formula & space group & system & theory & remark & result & measured \\
\hline
ordered Mg$_{0.5}$Cd$_{0.5}$O & I$\bar{4}$2d, No. 122 & - & DFT (LDA) & - & E$_{form}$ -2.04 eV/atom & - \\
ScIrAg$_6$ & Fm$\bar{3}$m, No. 225 & - & DFT-HSE06 & - & theoretical electronic band gap 0.00 eV & - \\
MoPt2-type WPt$_2$ & - & at p = 12 GPa & HISS & - & lowest optical phonon frequency at Γ (imaginary shown as negative) 126.4 cm⁻¹ & - \\
Au$_3$Zn & P4/mmm, No. 123 & - & r²SCAN+SOC & - & mean density of states in a window of roughly ±0.2 eV centred on E$_F$ 0.271 states/eV per atom; mean Fermi speed 11.52 10⁵ m/s & - \\
stibnite Sb$_2$S$_3$ & Pnma, No. 62 & +3% (001) biaxial strain & r²SCAN+D4 & - & cell volume per atom 25.8 Å^3/atom & unstrained Sb2S3 (Pnma): volume 24.25 Å³/atom (173 K, diffraction) \\
BaCuSn$_2$Ge & I4mm, No. 107 & - & DFT-HSE06 & - & theoretical electronic band gap 0.00 eV & - \\
Cs2HgGeSe4 & I-42m & - & DFT-HSE06 & - & theoretical smallest valence-to-conduction band gap at the same k-point 2.601 eV & - \\
PtNi & R$\bar{3}$m, No. 166 & under biaxial strain of +1% in the (11$\bar{2}$0) plane, other dimensions fixed & DFT-PBEsol & without LO-TO splitting & highest phonon wavenumber at q = 0 (without LO–TO splitting) 246 cm⁻¹ & - \\
LaPd2Si & R-3m & - & PET-OMAD-S (machine-learned potential) & - & bulk modulus K 98 GPa & - \\
SnSTe & F-43m & - & DFT-PBEsol & - & cell volume per atom 27.9 Å^3/atom & - \\
Ge$_2$TeSe$_4$S$_2$ & C2, No. 5 & -3% uniaxial deformation along [010], cell otherwise fixed & rVV10 & - & mean density of states in a window of roughly ±0.2 eV centred on E$_F$ 0.219 states/eV per atom; strain energy per atom 6.656 meV/atom; stress along the uniaxial loading direction (positive for tension) -2.949 GPa & - \\
EuC$_2$ & I4/mmm, No. 139 & - & DFT-r2SCAN & - & highest spin moment of any atom 6.631 μ_B & - \\
Na$_4$PdPtH$_4$ & Cmmm, No. 65 & - & r²SCAN+SOC & - & mean density of states in a window of roughly ±0.2 eV centred on E$_F$ 0.053 states/eV per atom & - \\
CsInBr$_2$ & R$\bar{3}$m, No. 166 & - & DFT-PBEsol & - & theoretical electronic band gap 2.35 eV & - \\
ZrPtS$_2$Se$_2$ & Pm, No. 6 & - & r²SCAN+rVV10 & - & cell volume per atom 22.0 Å^3/atom & - \\
ordered Na$_{0.8}$Li$_{0.2}$I & R$\bar{3}$m, No. 166 & - & DFT-r2SCAN & without LO-TO splitting & highest phonon wavenumber at q = 0 (without LO–TO splitting) 248 cm⁻¹ & - \\
Ba$_2$Rh$_2$Zn & R$\bar{3}$m, No. 166 & -2.4% (0001) biaxial strain & DFT-PBEsol & doubtful: the cells may differ in a second way, such as a distortion that only some of them made, so their differences needn't come from the stated change; without LO-TO splitting & highest phonon wavenumber at q = 0 (without LO–TO splitting) 227 cm⁻¹ & - \\
La3AuN3 & P4/mmm & - & DFT-r2SCAN & - & E$_{form}$ -1.34 eV/atom & - \\
Y$_3$Ag$_4$InTe$_8$ & C2/m, No. 12 & - & DFT-HSE06 & - & theoretical electronic band gap 0.41 eV & - \\
NaZn2GaO4 & I-42m & +2% biaxial strain in the (110) plane & DFT-r2SCAN & without LO-TO splitting & highest phonon wavenumber at q = 0 (without LO–TO splitting) 642 cm⁻¹ & - \\
SeO2 & P42/mbc & -2% biaxial strain in the (001) plane & r²SCAN+D3(BJ) & without LO-TO splitting & highest phonon wavenumber at q = 0 (without LO–TO splitting) 944 cm⁻¹ & - \\
Ru$_4$CoNi$_5$ & P2/m, No. 10 & - & PBEsol+DMFT & - & largest persistent d-electron local moment in the paramagnet 1.359 μ_B; instantaneous d-shell moment (maximum over sites) 1.777 μ_B; effective mass enhancement 2.492 & - \\
VS$_2$ & R$\bar{3}$m, No. 166 & lattice fixed to that of TaS$_2$ & r²SCAN+rVV10 & - & theoretical electronic band gap 0.00 eV & - \\
MgPbF6 & Fm-3m & - & DFT-HSE06 & - & theoretical electronic band gap 5.30 eV & - \\
MnGe4SSe4 & R3m & - & DFT-PBEsol & not the ground state & net spin moment 0.50 Bohr magnetons per atom & - \\
BaCuAgVS4 & C2 & - & DFT-PBEsol & - & net spin moment 0.13 Bohr magnetons per atom & - \\
TaWSe3Te & P3m1 & +1.5% biaxial strain in the (0001) plane & r²SCAN+rVV10 & - & mean density of states in a window of roughly ±0.2 eV centred on E$_F$ 0.469 states/eV per atom; strain energy per atom 6.216 meV/atom; direction-averaged in-plane stress σ$_{ip}$ (positive for tension) 2.951 GPa & - \\
Cs$_3$Bi$_2$Br$_9$ perovskite & - & +1.5% (0001) biaxial strain & DFT-r2SCAN & - & strain energy per atom 1.119 meV/atom; direction-averaged in-plane stress σ$_{ip}$ (positive for tension) 0.288 GPa & - \\
BaGeO$_3$ & R$\bar{3}$, No. 148 & under biaxial strain of +1% in the (11$\bar{2}$0) plane, other dimensions fixed & HISS & - & theoretical smallest valence-to-conduction band gap at the same k-point 6.122 eV & - \\
MoPt$_4$ & I4/m, No. 87 & - & DFT-PBEsol & - & cell volume per atom 14.9 Å^3/atom & - \\
V$_5$W$_3$ & Cmmm, No. 65 & - & DFT-r2SCAN & - & mean density of states in a window of roughly ±0.2 eV centred on E$_F$ 1.087 states/eV per atom & - \\
Y3HfCu2 & P4/mmm & - & DFT-r2SCAN & - & E$_{form}$ -0.08 eV/atom & - \\